A neutral native titanium interstitial (Tiᵢ) in Ba₂ZrTiO₆ (Fm3̄m, No. 225) (cell size N_atoms = 40) was studied in r²SCAN+D3(BJ)-ATM (remark: doubtful: the moment doesn't fit the electron count, so bands are partly filled on this k-mesh), where its computed widest DOS gap near the Fermi level E_F equals 2.242 eV and its computed energy separation between the highest filled and lowest empty states equals 0.000 eV. Experimentally, undoped Ba2ZrTiO6 (alloy, Pm-3m) has a band gap of 3.3 eV (diffuse reflectance).

Within DD-r²SCANH, a niobium substitutional on magnesium (Nb_Mg) in MgSiO₃ post-perovskite (Cmcm, No. 63) (1 of 12 replaced) is found to have a computed widest DOS gap near the Fermi level E_F of 4.627 eV, a computed energy separation between the highest filled and lowest empty states of 3.912 eV, a total spin magnetic moment of the cell of 1 μB and a largest on-site spin moment of 0.623 μB. Experimentally, undoped MgSiO3 (enstatite, Pbca) has a band gap of 8.8 eV (300 K, normal-incidence specular reflectance).

Within DFT-HSE06, Rb₂Sb₂Al₂O₇ (P3̄m1, No. 164) is found to have a computed widest DOS gap near the Fermi level E_F of 4.665 eV and a computed energy separation between the highest filled and lowest empty states of 4.665 eV.

Rb₄KH₅ (R3̄m, No. 166) was studied in r²SCAN50, where its computed widest DOS gap near the Fermi level E_F equals 6.477 eV and its computed energy separation between the highest filled and lowest empty states equals 6.477 eV.

A neutral mercury vacancy (V_Hg) (site 1 of 2) in Cd₂HgSeTe₂ (P3m1, No. 156) (cell size N_atoms = 36) was studied in DFT-HSE06, where its computed widest DOS gap near the Fermi level E_F equals 0.327 eV, its computed energy separation between the highest filled and lowest empty states equals 0.000 eV and its largest on-site spin moment equals 0.000 μB.

RbIO2F2 (Pca21) was studied in HISS, where its computed widest DOS gap near the Fermi level E_F equals 6.672 eV and its computed energy separation between the highest filled and lowest empty states equals 6.672 eV.

A neutral Pb vacancy in ScPb2BiO6 (P21/c) (40-atom cell) was studied in PBEsol0, where its computed widest DOS gap near the Fermi level E_F equals 2.183 eV and its computed energy separation between the highest filled and lowest empty states equals 2.183 eV.

An aluminum substitutional on boron (Al_B) in SrCu₂B₂O₆ (I4/mcm, No. 140) (1 of 8 replaced) was studied in DFT-r2SCAN (remark: not the ground state), where its computed widest DOS gap near the Fermi level E_F equals 1.045 eV.